First-principles data

crystal  symmetry  system  method  remark  volume per atom [A^3/atom]  expt.
ordered Ge2.5Si0.5C  R3m  (0001) biaxial strain, ε = +1%  DFT-PBE  -  17.8  -
Hf2WMo3N6  P3m1  under 4 GPa  PET-MAD-S 1.6 (machine-learned potential)  -  10.5  -
Li2N2S3O3  C2  -  DFT-r2SCAN  -  14.5  -
Te  Pbam  under 4 GPa  AM05  -  29.5  Te (P3121) at ambient pressure: volume 34.00 Å³/atom (diffraction)
CoInCu  P3m1  -  DFT-PBE  -  15.4  -
GaAlO3  Cm  -  SevenNet-l3i5 (machine-learned potential)  -  10.3  -
TaRu2Al  P4/mmm  +0.75% uniaxial strain along [100]  PET-OMAD-S (machine-learned potential)  -  14.4  -
Hf2ZrSSe5  P3m1  (0001) biaxial strain, ε = +1.5%  PBE+D3(BJ)  -  24.4  -
ordered Sn0.125Ge0.125Si0.75  R3m  under 2 GPa  GFN1-xTB (tight binding)  -  22.7  -
GeSi3O8  Cmmm  -  rigid-ion Morse (force field)  -  8.6  -
YPbPS  P4/mmm  -  vdW-DF-cx  -  24.1  -
zinc-blende AlAs  F-43m  -  DFT (LDA)  -  22.3  volume 22.67 Å³/atom (diffraction)
Na4Au2SbAs  Amm2  -  DFT-PBE  -  24.9  -
wurtzite HgTe  -  -  DFT-r2SCAN  -  35.6  HgTe (F-43m): volume 33.85 Å³/atom (diffraction)
TiTaVSi6  P2  +2% biaxial strain in the (100) plane  PET-MAD-S 1.6 (machine-learned potential)  -  14.0  -
α-Co2Si  -  -  DFT-PBEsol  -  10.2  volume 10.89 Å³/atom (diffraction)
Cu4AlGa3O8  P-3m1  (0001) biaxial strain, ε = -2.4%  DFT-PBE  -  10.7  -
B2 RuAl  Pm-3m  -  MACE-MPA-0 (machine-learned potential)  -  13.6  volume 13.39 Å³/atom (diffraction)
PdCuAuSn  F-43m  under 5 GPa  PET-OMAD-S (machine-learned potential)  -  15.4  -
Pb2O3  P21/c  +2.4% uniaxial strain along [100]  PET-MAD-S 1.6 (machine-learned potential)  -  15.9  unstrained Pb2O3 (P21/c): volume 15.28 Å³/atom (diffraction)
NiAs-type CrSb  -  (10-10) biaxial strain, ε = +3.6%  DFT-PBEsol  -  20.1  unstrained CrSb (P63/mmc): volume 19.88 Å³/atom (diffraction)
Ag6PbO5  I4mm  -  DFT-r2SCAN  doubtful: it relaxed to a cell whose proportions differ from the given one's by over 8%  15.2  -
CoPtNi4Cu2  P3m1  -  DFT-PBEsol  -  11.5  -
FeCoNi2  Pmm2  uniaxial strain ∥ [001]: +0.5%  MEAM (force field)  -  11.3  -